Calculated properties

NaCl-type mercury telluride was studied in DFT (r2SCAN) (remark: without dispersion, so weakly bound layers or chains may lie too far apart; the lattice has imaginary phonons at 295 K in one or more functionals), where its a equals 6.092 Å.
Within DFT (LDA), wurtzite Al0.67Sc0.33N with 16.7% B on the cation sublattice ((0001) film at -3% biaxial strain, one quasi-random Al24Sc16B8N48 cell) (remark: not checked against measurements) is found to have a lattice constant a of 3.103 Å and a lattice parameter c of 4.941 Å.
Within DFT (r2SCAN), indium-doped AlN, hexagonal BN-like polymorph with planarity enforced, 16.7% cation-site doping (clamped to the wurtzite phase's (0001) plane at -2% biaxial strain, one quasi-random Al40In8N48 cell) (remark: not checked against measurements) is found to have a lattice constant a of 3.113 Å and a lattice parameter c of 5.079 Å.
Within DFT (PBEsol), tetragonal Hf2Ni2Sn in P4/mbm (remark: the lattice has imaginary phonons at 295 K in one or more functionals) is found to have an a of 6.9901 Å and a c of 3.3554 Å.
B2 LaAg was studied in RPBE (remark: the lattice has imaginary phonons at 295 K in one or more functionals), where its a equals 3.883 Å. Experiment gives LaAg (Pm-3m) a = 3.814 Å (CsCl type, polycrystal, 298 K, X-ray diffraction).
tetragonal LaRuSi3 in I4mm was studied in DFT (r2SCAN), where its a equals 4.262 Å and its c equals 9.977 Å. As measured, it has a = 4.263, c = 9.944 Å (BaNiSn3-type tetragonal, powder X-ray diffraction).
Within DFT (r2SCAN), rutile PtO2 in P42/mnm (remark: the lattice has imaginary phonons at 295 K in one or more functionals) is found to have an a of 4.537 Å and a c of 3.179 Å. In experiments on PtO2 (P42/mnm), a = 4.485, c = 3.13 Å (powder).
Within r2SCAN+rVV10, SrTiO3 (perovskite) ((001) film at -2% biaxial strain, space group I4cm, pseudocubic axes a ≤ b) (remark: not checked against measurements) is found to have an a of 3.819 Å, a lattice parameter b of 3.819 Å, a c of 3.985 Å, a unit-cell volume per formula unit (V/Z) of 58.12 Å^3 and a mean bridging-anion bond angle between neighbouring octahedra of 170.0 degrees.
Within r2SCAN+rVV10, h-GaN (layers fixed flat) with 33.3% Sc on the cation sublattice in fully substituted c-axis columns (stress-free, Ga32Sc16N48 cell) is found to have a lattice constant a of 3.452 Å and a lattice parameter c of 4.536 Å.
Within DFT (LDA), KTaO3 (perovskite) ((001) film at +2% biaxial strain, space group Amm2, pseudocubic axes a ≤ b) (remark: not checked against measurements) is found to have an a of 4.036 Å, a lattice parameter b of 4.036 Å, a c of 3.923 Å, a unit-cell volume per formula unit (V/Z) of 63.91 Å^3 and a mean bridging-anion bond angle between neighbouring octahedra of 174.3 degrees.
Within DFT (r2SCAN), cubic vanadium carbide in Fm-3m (remark: run without spin, though r2SCAN would give the crystal moments) is found to have an a of 4.147 Å. When it is measured, a = 4.19 Å (fcc).
tetragonal LaPd2Si2 in I4/mmm was studied in RPBE, where its a equals 4.335 Å and its c equals 10.0512 Å. As measured, LaPd2Si2 (I4/mmm) has a = 4.284, c = 9.862 Å (ThCr2Si2-type tetragonal, powder X-ray diffraction).